Computed values

Q: What does bond-order (force field) give for wurtzite CdTe?
A: The bulk modulus is 37 GPa.
Experiment gives CdTe (zincblende, F-43m) a bulk modulus of 42 GPa (powder, high-pressure XRD).

Q: What does EAM (force field) give for Ti2WAl5 (P4/mmm)?
A: The bulk modulus is 91 GPa.

Task: estimate the DFT (PBEsol) result for hexagonal Li3P (P63/mmc) (+1.5% biaxial strain in the (11-20) plane).
Answer: bulk modulus 37 GPa
In experiments on Li3P (hexagonal Na3As-type, P63/mmc), the bulk modulus is 30 GPa (powder, 300 K, XRD pressure-volume data).

Task: estimate the DFT (PBEsol) result for RuAl (P63/mmc).
Answer: bulk modulus 205 GPa
When RuAl (Pm-3m) is measured, the bulk modulus is 208 GPa.

Task: estimate the DFT (PBEsol) result for AlScP₂ (P-4m2, no. 115).
Answer: bulk modulus 75 GPa

Task: estimate the DFT (PBEsol) result for AgLi (P4/mmm, no. 123).
Answer: bulk modulus 50 GPa

Q: What does WC give for Sr2AsBr (R-3m)?
A: The bulk modulus is 33 GPa.

Task: estimate the DFT (LDA) result for CuAu3 (Pm-3m) (on the lattice of LiAu3).
Answer: bulk modulus 183 GPa